DFT results

Compound, Symmetry, System, Method, Result, observed
tetragonal KNaLi₄O₃, I4mm, -, r2SCAN, net magnetic moment μ 0.0 μB/atom, -
Ca2(PO4)I, Pbcm, "gap: G0W0, wavelength: 589, thickness: 500", "r2SCAN with independent particles and G0W0's gap, where absorption reaches 1 per μm", absorption onset (α = 1 μm⁻¹) 6.74 eV, -
tetragonal Mg₂HfRh, P4/nmm, -, PBEsol, formation energy per atom -0.4 eV/atom, -
trigonal Na₂Yb₃, P-3m1, ISPIN = 1, r2SCAN+rVV10, density 5.26 g/cc; cohesion energy 1.73 eV/atom; D(EF) 0.806 per eV per atom, -
orthorhombic Na₂PdAs₂, Cmcm, -, HSE06, computed minimum direct band gap 1.05 eV, -
α-quartz SiO2, P3221, -, r2SCAN+rVV10, cell volume per atom 12 A^3/atom, volume 12.58 Å³/atom (diffraction)
"Si: silicon with 2 C and 1 O added, and 1 Si removed, structure 0ca7ec", -, -, PBEsol, energy relative to the starting structure -1.27 eV, -
YIr2B2C, I4/mmm, -, r2SCAN, cell volume per atom 12 A^3/atom, -